Computed values

Formula & Space group & System & Method & Result & observed \\
\hline
tetragonal ordered Mg0.2Hg0.8S & #119 & - & DFT (r2SCAN) & m_h* (harmonic average over directions) 0.171 m0 & - \\
tetragonal ordered SnS0.8Se0.2 & #139 & - & PET-OMAD-S (machine-learned potential) & formation energy per atom -0.45 eV per atom & - \\
rock-salt ZnO & - & -1% [111] uniaxial strain & vdW-DF-cx & average volume per atom 9.8 Å^3/atom & unstrained ZnO (P63mc): volume 11.90 Å³/atom (298 K, diffraction) \\
tetragonal Tl2ZnF4 & #139 & - & DFT (r2SCAN) & ρ 7.807 g/cm^3; mean NN distance 2.268 angstrom; a-axis lattice constant 4.101 angstrom; cell parameter along the c axis 13.91 angstrom; mean bond length between the Tl site and its 9 nearest neighbours 2.905 angstrom & a = 4.105, c = 14.1 Å (K2NiF4 type) \\